Computed values

BrF3 (Cmc21)
functional: r²SCAN+D3(BJ)
average volume per atom: 15.7 Å^3/atom
experiment: volume 16.07 Å³/atom (diffraction)

In₂S₃ (Cc)
functional: MACE-MPA-0+D3(BJ) (machine-learned potential)
average volume per atom: 25.0 Å^3/atom
experiment: In2S3 (R-3c): volume 21.83 Å³/atom (diffraction)

SnSiO₄ (Cmmm), -1.5% biaxial strain in the (100) plane
functional: GGA-PBE
average volume per atom: 10.1 Å^3/atom

AlH₃ (R3̄c)
functional: DFT-LDA
average volume per atom: 7.8 Å^3/atom
experiment: AlH3 (Pnnm): volume 9.52 Å³/atom (293 K, diffraction)